Computed values

compound  space group  case  lab value  functional  remark  result
scheelite HfGeO₄  -  -  -  DFT (PBEsol)  -  calculated minimum direct energy gap 4.155 eV
3R-WS₂  R3m, rhombohedral  2D slab, 2 layers  WS2 (R3m): optical gap = 2.0 eV (nanostructure, 1 layer, 295 K, photoluminescence)  DFT-LDA  -  calculated band gap 1.33 eV
TiSi₂  -  (010) slab, about 10 Å thick, with Ge for the outermost Si  -  DFT (PBE)  -  vacuum work function 4.57 eV
LaBiO₂I₂  -  Bi-site Sn (Sn_Bi) in a sheet, 1 in 4  -  PBE+rVV10L  doubtful: it includes the strain energy of another functional's geometry  substitutional energy 0.71 eV
Mg2Sn3O8  C2/m  (100) surface, 14.8 Å film  -  DFT (PBEsol)  -  IP 6.42 eV
trigonal ordered ZnS₀.₅Se₀.₅  P3m1, trigonal  -  -  PBEsol+D3(BJ)  -  calculated max. energy gap near EF 1.520 eV; calculated energy gap between occupied and unoccupied states 1.520 eV
tetragonal RuIn₃  P4₂/mnm, tetragonal  (001) facet, 3.6 Å film  -  DFT (PBEsol)  -  vacuum work function 4.13 eV
monoclinic Hf₂Zr₃MoN₆  Pm, monoclinic  neutral O at an interstitial site (Oᵢ), 24-atom cell  -  DFT (PBEsol)  -  D(E) averaged from about 0.4 eV below to about 0.4 eV above EF 0.296 states/eV per atom
monoclinic ordered In₀.₅Ga₀.₅Se  Pm, monoclinic  Ga-site Cd (Cd_Ga) (site 3 of 4), 1 in 8  -  PBE+D3(BJ)  -  substitutional energy 0.81 eV
monoclinic ordered GeS₀.₂Te₀.₈  Cm, monoclinic  -  -  DFT (r2SCAN)  -  hole effective mass mh* harmonically averaged over directions 0.056 m_0
CaMg2CdN2I2  Cmm2  -  -  DFT (PBEsol)  doubtful  hole effective mass mh* harmonically averaged over directions 0.667 m_0
B1 InN  -  (001) facet, 7.1 Å film  -  PBE+SOC  doubtful: it includes the strain energy of another functional's geometry  γ_surf 0.79 J m⁻²
trigonal ordered Bi₂Se₀.₅S₀.₅  P3̄m1, trigonal  neutral missing S atom (v_S), 36-atom cell  -  PBE+D3(BJ)  -  mean outward relaxation of the nearest neighbours around the defect -0.004 Å; maximum atomic displacement in the host lattice 0.206 Å
AlBAs2  R3m  (11-20) surface, 3.7 Å film  -  DFT (PBE)  -  E_vac − E_CBM 4.02 eV
monoclinic IrNiGe₂  P2₁/m, monoclinic  (010) facet, 5.4 Å film  -  PW91  -  vacuum work function 4.54 eV
BN  Fmm2  sheet, 3 layers  -  DFT-LDA  -  IP 5.97 eV